Computed values

When W2CuBiO8 (P-1) is measured, the smallest direct gap is 1.97 eV (triclinic, powder, steady-state photoluminescence). According to HSE06, W2CuBiO8 (P-1) has a calculated electronic band gap of 2.4 eV. According to r2SCAN, Bi3LiO4I2 (Amm2) has an energy offset between the first and second valence bands of 0.17 eV. According to HSE06 + spin-orbit coupling, In2CdCu2Se5 (Cm) has a me* (lightest direction) of 0.085 m_e, a conduction-band effective mass along the heaviest axis of 0.095 m_e, a density of states effective mass for electrons of 0.083 m_e, a CB effective density of states at room temperature of 6e+17 cm^-3, a hole effective mass of 0.56 m_e and a smallest eigenvalue of the hole effective mass tensor of 0.24 m_e. At the HSE06 level, AgBiO2 (P21/m) shows a calculated electronic band gap of 2.6 eV. According to r2SCAN, AuPd8Sr3 (R-3m) has an interband contribution to ε2 at 0.5 eV of 30, an interband contribution to ε2 at 0.75 eV of 36, an interband contribution to ε2 at 1 eV of 38, an interband contribution to ε2 at 1.25 eV of 36, an interband contribution to ε2 at 1.5 eV of 25 and an interband contribution to ε2 at 2 eV of 19. According to r2SCAN, PtZnSr2O6 (P21/c) has an E_f of -1.8 eV per atom. At the r2SCAN+rVV10 level, C3H3InO6 (P63) shows an electric field gradient Vzz at In of 3.52 ×10²¹ V/m², an EFG asymmetry parameter η at the In site of 0.34, an In quadrupolar coupling magnitude of 65.8 MHz and a highest-frequency In NQR line of 10.9 MHz. At the r2SCAN level, La2YIr4Ge3 (P-4m2) shows a Re(ε) at 633 nm of 11 and an ε2 at 633 nm of 14. According to r2SCAN, IrNi4Fe (Cmmm) has a total magnetic moment per atom of 1.1 μB/atom. According to r2SCAN, Au2Ba (I41/amd) has a reflectivity at 450 nm of 48 %, a reflectivity at 550 nm of 52 %, a reflectivity at 633 nm of 48 % and a reflectivity at 650 nm of 47 %. According to r2SCAN, KNa2AsO4 (I-42m) has an energy offset between the first and second valence bands of 0.00 eV. When BiCs3 (Fm-3m) is measured, the density is 4.92 g/cm³ (β). According to r2SCAN+rVV10, BiCs3 (Fm-3m) has a formation energy relative to the convex hull of 0.0 meV atom⁻¹, an atomisation energy per atom of 1.76 eV per atom, a theoretical density of 5.15 g/cm³ and an E_form (SOC) of -0.529 eV per atom. According to r2SCAN, PtGeBi (P213) has a lightness (L*) of 82, a colour parameter a* of 2, a b* coordinate in CIELAB colour space of -3 and a CIELAB chroma C* of 4. At the r2SCAN level, beta-MoGe2 (I4/mmm) shows a lightness (L*) of 80, a colour parameter a* of 2, a b* coordinate in CIELAB colour space of -4 and a CIELAB chroma C* of 5. At the r2SCAN level, Gd7O12 (R-3) shows a relative change in magnetic moment per unit volumetric strain, (dM/M)/(dV/V) of 0.13 and a bulk modulus under hydrostatic loading of 138 GPa. According to HSE06, IrAg2NaCl6 (R-3) has a calculated electronic band gap of 3.5 eV. At the r2SCAN level, AgFrF3 (I4/mcm) shows a conduction-band effective mass parallel to the ab plane of 6.1 m_e and an electron effective mass me* along the c direction of 0.27 m_e. According to r2SCAN, Ac(OH)3 (P63/m) has an electric field gradient Vzz at Ac of -10.6 ×10²¹ V/m², an EFG asymmetry parameter η at the Ac site of 0.00, an electric field gradient Vzz at O of 13.5 ×10²¹ V/m², an EFG asymmetry parameter η at the O site of 0.03, an O quadrupolar coupling magnitude of 8.39 MHz and a highest-frequency O NQR line of 2.52 MHz. According to r2SCAN, EuNa2P4O12 (P4/nbm) has an E_f of -2.6 eV per atom. According to r2SCAN, TbCuIn (P-62m) has a product of resistivity and electron mean free path along the least favourable axis of 40.2 ×10⁻¹⁶ Ω m². At the r2SCAN level, RhNbTa2 (P4/mmm) shows a mean Bader charge on tantalum atoms of 0.58 e, a mean Bader charge on niobium atoms of 0.16 e and a mean Bader charge on rhodium atoms of -1.31 e. According to r2SCAN, Ga2Ra (P6/mmm) has an interband contribution to ε2 at 0.5 eV of 30, an interband contribution to ε2 at 0.75 eV of 26, an interband contribution to ε2 at 1 eV of 23, an interband contribution to ε2 at 1.25 eV of 26, an interband contribution to ε2 at 1.5 eV of 15 and an interband contribution to ε2 at 2 eV of 8.4. According to r2SCAN, GaAu3Pd6 (P21/m) has a gallium 4p occupation number per atom of 2.0 and an occupied Ga 4p band center relative to the Fermi level of -3.94 eV. According to r2SCAN+rVV10, SeICl (P1) has an average Bader volume per Se atom of 27.1 Å³, an average Bader volume per I atom of 42.4 Å³ and an average Bader volume per Cl atom of 32.2 Å³.